Simulation summary

ordered In₀.₆Al₀.₄As₀.₆Sb₀.₄ (R3m) was studied in PET-OMat-S+D3(BJ) (machine-learned potential), where its stiffness matrix element C44 equals 21.98 GPa, its Poisson's ratio from the Hill-averaged bulk and shear moduli equals 0.298, its Vickers hardness HV from an empirical formula equals 3.760 GPa, its longitudinal sound speed in the polycrystalline material equals 4.156 km/s, its shear sound speed (polycrystalline) equals 2.228 km/s and its θD from elastic constants equals 242.0 K. Within MACE-MPA-0 (machine-learned potential), NbMoN (P4/nmm) is found to have a stiffness matrix element C44 of 76.86 GPa, a Poisson's ratio from the Hill-averaged bulk and shear moduli of 0.342, a longitudinal sound speed in the polycrystalline material of 6.699 km/s, a shear sound speed (polycrystalline) of 3.285 km/s and a θD from elastic constants of 474.4 K. Within DFT (PBEsol), TiRuNiAl (F-43m) is found to have a stiffness matrix element C44 of 109.6 GPa, a Poisson's ratio from the Hill-averaged bulk and shear moduli of 0.361, a longitudinal sound speed in the polycrystalline material of 6.192 km/s, a shear sound speed (polycrystalline) of 2.890 km/s and a θD from elastic constants of 411.3 K. BaIrCuZn (R3m) was studied in MACE-MPA-0 (machine-learned potential), where its stiffness matrix element C44 equals 12.69 GPa, its Poisson's ratio from the Hill-averaged bulk and shear moduli equals 0.320, its longitudinal sound speed in the polycrystalline material equals 3.444 km/s, its shear sound speed (polycrystalline) equals 1.772 km/s and its θD from elastic constants equals 206.9 K. ScTiAu₂ (P4/mmm) was studied in PET-OMat-S (machine-learned potential), where its stiffness matrix element C44 equals 46.98 GPa, its Poisson's ratio from the Hill-averaged bulk and shear moduli equals 0.394, its longitudinal sound speed in the polycrystalline material equals 3.761 km/s, its shear sound speed (polycrystalline) equals 1.576 km/s and its θD from elastic constants equals 200.3 K. MgSiN2 (P3m1) was studied in PET-OMAD-S (machine-learned potential), where its stiffness matrix element C44 equals 62.84 GPa, its Poisson's ratio from the Hill-averaged bulk and shear moduli equals 0.275, its longitudinal sound speed in the polycrystalline material equals 9.344 km/s, its shear sound speed (polycrystalline) equals 5.205 km/s and its θD from elastic constants equals 778.5 K. In the lab, MgSiN2 (Pna21) shows a Poisson's ratio of 0.237 (ceramic), a longitudinal speed of sound of 10.33 km/s (polycrystal), a transverse speed of sound of 5.99 km/s (polycrystal) and a Debye temperature of 900 K (polycrystal, from elastic constants). Within EAM (force field), MoPt2Cu (P4/mmm) is found to have a stiffness matrix element C44 of 74.35 GPa, a Poisson's ratio from the Hill-averaged bulk and shear moduli of 0.388, a longitudinal sound speed in the polycrystalline material of 4.024 km/s, a shear sound speed (polycrystalline) of 1.723 km/s and a θD from elastic constants of 238.7 K. Within SevenNet-l3i5 (machine-learned potential), TiTaC (R3m) is found to have a stiffness matrix element C44 of 39.00 GPa and a Poisson's ratio from the Hill-averaged bulk and shear moduli of 0.331. Within SevenNet-l3i5+D3(BJ) (machine-learned potential), YCd₂AsO₆ (R3) is found to have a stiffness matrix element C44 of 71.23 GPa, a Poisson's ratio from the Hill-averaged bulk and shear moduli of 0.317, a longitudinal sound speed in the polycrystalline material of 6.097 km/s, a shear sound speed (polycrystalline) of 3.159 km/s and a θD from elastic constants of 454.1 K. Within MACE-MPA-0 (machine-learned potential), Hf₂NiGa (P4/mmm) is found to have a stiffness matrix element C44 of 51.52 GPa, a Poisson's ratio from the Hill-averaged bulk and shear moduli of 0.355, a longitudinal sound speed in the polycrystalline material of 3.898 km/s, a shear sound speed (polycrystalline) of 1.848 km/s and a θD from elastic constants of 239.8 K. Sc2In2YN5 (R-3m) was studied in PET-OMAD-S (machine-learned potential), where its stiffness matrix element C44 equals 100.4 GPa, its Poisson's ratio from the Hill-averaged bulk and shear moduli equals 0.243, its longitudinal sound speed in the polycrystalline material equals 7.108 km/s, its shear sound speed (polycrystalline) equals 4.143 km/s and its θD from elastic constants equals 592.2 K. Within PET-OMat-S (machine-learned potential), B₇N₆P (R3m) is found to have a stiffness matrix element C44 of 267.9 GPa, a Poisson's ratio from the Hill-averaged bulk and shear moduli of 0.184, a Vickers hardness HV from an empirical formula of 37.43 GPa, a longitudinal sound speed in the polycrystalline material of 13.66 km/s, a shear sound speed (polycrystalline) of 8.502 km/s and a θD from elastic constants of 1488 K.